First-principles data

We ran PBEsol on Ta₅W₂ (C2/m, no. 12) and found that its volume is 17 Å³/atom.
We ran PBEsol on Lu₃GaO (Pm-3m, no. 221) and found that its volume is 18 Å³/atom.
When C2H18ZnN2O12S2 (P-1) (at 1 GPa) is calculated with rVV10, the volume is 8 Å³/atom.
When Cu2Sb2O2SSe (P4mm) is calculated with r²SCAN+D3(BJ), the volume is 15 Å³/atom.
When CuGaC4N4 (P-43m) is calculated with HSE06, the volume is 20 Å³/atom.
When SrMgCoGa₂ (P4/mmm, no. 123) (magnetic moments reversed on every other (001) plane) is calculated with PBEsol, the volume is 20 Å³/atom.
When urea (CH₄N₂O) (P-42₁m, no. 113) is calculated with r²SCAN+D3(BJ), the volume is 9 Å³/atom. When CH4N2O (P-421m) is measured, the volume is 9.37 Å³/atom (293 K, diffraction).
When cesium hexafluorogermanate (Fm-3m, no. 225) is calculated with PET-MAD-S 1.6+D3(BJ) (machine-learned potential), the volume is 20 Å³/atom. In experiments on it, the volume is 20.18 Å³/atom (diffraction).
We ran r²SCAN on K₄TlInCl₆ (C2/m, no. 12) (+0.5% (010) biaxial strain) and found that its volume is 32 Å³/atom.
When C14H24Si2 (C2/m) is calculated with PET-OMAD-S+D3(BJ) (machine-learned potential), the volume is 9 Å³/atom. As measured, C14H24Si2 (C2/m) has a volume of 10.27 Å³/atom (173 K, diffraction).
When Ti₃Bi₂Sb (Cmcm, no. 63) is calculated with MACE-MPA-0 (machine-learned potential), the volume is 22 Å³/atom.
When ordered Mg₀.₂₅Hg₀.₂₅Zn₀.₅Te₀.₂₅Se₀.₇₅ (P1, no. 1) is calculated with HSE06, the volume is 27 Å³/atom.
When LaTlSeTe (P-6m2, no. 187) is calculated with PET-OMat-S (machine-learned potential), the volume is 36 Å³/atom.
When Ni5Ge (C2/m) is calculated with PBEsol, the volume is 11 Å³/atom.
When Sr₄Zr₃O₁₀ (I4/mmm, no. 139) is calculated with r²SCAN, the volume is 15 Å³/atom.
When CaTi₂O₄ (Cmcm, no. 63) (+1% (001) biaxial strain) is calculated with PBEsol, the volume is 11 Å³/atom. In experiments on unstrained CaTi2O4 (Cmcm), the volume is 10.87 Å³/atom (diffraction).
We ran MACE-MPA-0 (machine-learned potential) on Ru₄Rh₂NiAl₇ (C2/m, no. 12) (at a pressure of 12 GPa) and found that its volume is 13 Å³/atom.
When Sn3SiC2 (P1) (at 5 GPa) is calculated with PET-OMAD-S (machine-learned potential), the volume is 18 Å³/atom.
We ran MACE-MPA-0 (machine-learned potential) on NaAu5Zn (I-4m2) and found that its volume is 19 Å³/atom.
We ran r²SCAN on C14 TaCo₂ (P6₃/mmc, no. 194) (+3.6% (10-10) biaxial strain) and found that its volume is 13 Å³/atom. Experimentally, unstrained TaCo2 (Fd-3m) has a volume of 12.59 Å³/atom (diffraction).
When Ti2V2C3 (R3m) is calculated with GFN1-xTB (tight binding), the volume is 10 Å³/atom.
When Al3B4P5As2 (Imm2) is calculated with PBEsol, the volume is 16 Å³/atom.
When NbPt2SSe5 (P3m1) is calculated with rev-vdW-DF2, the volume is 21 Å³/atom.
When Pb₂BiI (R-3m, no. 166) is calculated with r²SCAN, the volume is 38 Å³/atom.